Simulation summary

Calculations on tetragonal Al4RuCuCo6 (I4mm, tetragonal) with DFT-PBEsol yield a density of states N(E) averaged over approximately EF ± 0.4 eV of 0.967 states/eV per atom, a degree of spin polarisation around EF of -41.24 %, a GH of 81.94 GPa, a Hill-averaged Young's modulus of 214.7 GPa, a highest phonon frequency at q = 0 for the cell used in the calculation of 400.1 cm⁻¹ and a largest local spin magnetic moment μ_spin of 1.339 Bohr magnetons. Calculations on cubic AlCu2Ni (F-43m, cubic) with SevenNet-0 (machine-learned potential) yield a softest optical mode frequency at q = 0 (negative if unstable) of 144.9 cm⁻¹. Calculations on MnFeNiGa (F-43m) with SCAN yield a magnetic moment per atom of 1.03 μB/atom. In the lab, it shows a saturation moment per atom of 0.8625 μB (5 K, SQUID magnetometry). Calculations on cubic TiBaF6 (Fm-3m, cubic) with DFT-PBEsol yield a volume per atom of 21.9 Å³ per atom. Calculations on Au2AgSb2Sn (P-4m2) with DFT-HSE06 yield a density of states N(E) averaged over approximately EF ± 0.2 eV of 0.270 states/eV per atom. With DFT-r2SCAN, we obtain for orthorhombic IrMn2B2 (Cmmm, orthorhombic) a softest optical mode frequency at q = 0 (negative if unstable) of 177.8 cm⁻¹. Calculations on trigonal Rh2SrAs2 (P3_221, trigonal) with DFT-r2SCAN yield a softest optical mode frequency at q = 0 (negative if unstable) of 85.16 cm⁻¹. With DFT (LDA), we obtain for orthorhombic PtTa4 (Fmmm, orthorhombic) a density of states N(E) averaged over approximately EF ± 0.4 eV of 1.007 states/eV per atom. Calculations on WCrN (P4/nmm) with MACE-MPA-0 (machine-learned potential) (remark: without LO-TO splitting) yield an ω_max(Γ) of 458 cm⁻¹. Calculations on tetragonal ZrNaKCl6 (I-4, tetragonal) with AM05 yield an enthalpy of formation of -1.82 eV per atom. Calculations on tetragonal AlB4N5 (I-4m2, tetragonal) (-0.75% biaxial strain in the (001) plane) with HSE06+BSE yield an Eb (lowest direct exciton) of 0.385 eV and a refractive index at λ = 589 nm from the Bethe–Salpeter equation of 2.145. With DFT-r2SCAN, we obtain for tetragonal Au3Pt (P4/mmm, tetragonal) a density of states N(E) averaged over approximately EF ± 0.2 eV of 0.375 states/eV per atom, an avg. Fermi velocity vF of 8.745 10⁵ m/s, a polarization-averaged intraband plasma energy of 7.108 eV, an ωp (basal plane) of 7.140 eV, a bare c-axis plasma frequency ωp,c of 7.042 eV and a direction-averaged ρλ of 9.282 10⁻¹⁶ Ω m². Calculations on cubic SnBa6GeO2 (Fm-3m, cubic) with DFT-r2SCAN yield an enthalpy of formation of -1.55 eV per atom. Calculations on tetragonal Al2InLi3S6 (I-4, tetragonal) with DFT-PBEsol (remark: without LO-TO splitting) yield an ω_max(Γ) of 470 cm⁻¹. With DFT-r2SCAN, we obtain for rhombohedral AuRb3SeS (R3c, rhombohedral) an enthalpy of formation of -1.12 eV per atom. With r2SCAN+D4, we obtain for cubic MgRbCl3 a volume per atom of 24.8 Å³ per atom. As measured, MgRbCl3 (P63/mmc) has a volume of 25.54 Å³/atom (diffraction). Calculations on monoclinic PNO2H6 (C2/m, monoclinic) with HISS yield a theoretical Eg of 0.00 eV. With r2SCAN+D3(BJ), we obtain for tetragonal NbCsNa2O4 (I-42m, tetragonal) a softest optical mode frequency at q = 0 (negative if unstable) of 91.81 cm⁻¹, a mean high-frequency relative permittivity of 2.865, an isotropically averaged refractive index n(λ → ∞) of 1.693 and a birefringence (ne − no) of 0.018. With DD-r2SCANH, we obtain for monoclinic Ga2Li2S3Se (C2, monoclinic) (+4.5% shear strain between [001] and [010]) a theoretical Eg of 4.64 eV. With DFT-PBEsol, we obtain for tetragonal PbK2F2Cl2 (I4/mmm, tetragonal) a softest optical mode frequency at q = 0 (negative if unstable) of -83.65 cm⁻¹, a mean high-frequency relative permittivity of 2.834, an isotropically averaged refractive index n(λ → ∞) of 1.683 and a birefringence (ne − no) of 0.092. Calculations on ScZrZn2 (P4/mmm) with DFT-PBEsol yield a direction-averaged ρλ of 13.77 10⁻¹⁶ Ω m², a (ρλ)_ab of 12.32 10⁻¹⁶ Ω m², a c-axis resistivity–mean free path product of 18.00 10⁻¹⁶ Ω m², a Voigt-Reuss-Hill Poisson ratio ν_VRH of 0.312, an isotropic aggregate VP of 5.007 km/s and a polycrystalline transverse sound velocity of 2.617 km/s. Calculations on eta-Mn3N2 (+1.5% biaxial strain in the (001) plane) with DFT-r2SCAN yield a volume per atom of 10.9 Å³ per atom. Calculations on tetragonal Hg4CdSe5 (I-4, tetragonal) with HISS+SOC yield a volume per atom of 28.5 Å³ per atom. With HISS, we obtain for MgTi2CSn (P4/mmm) a theoretical Eg of 0.00 eV.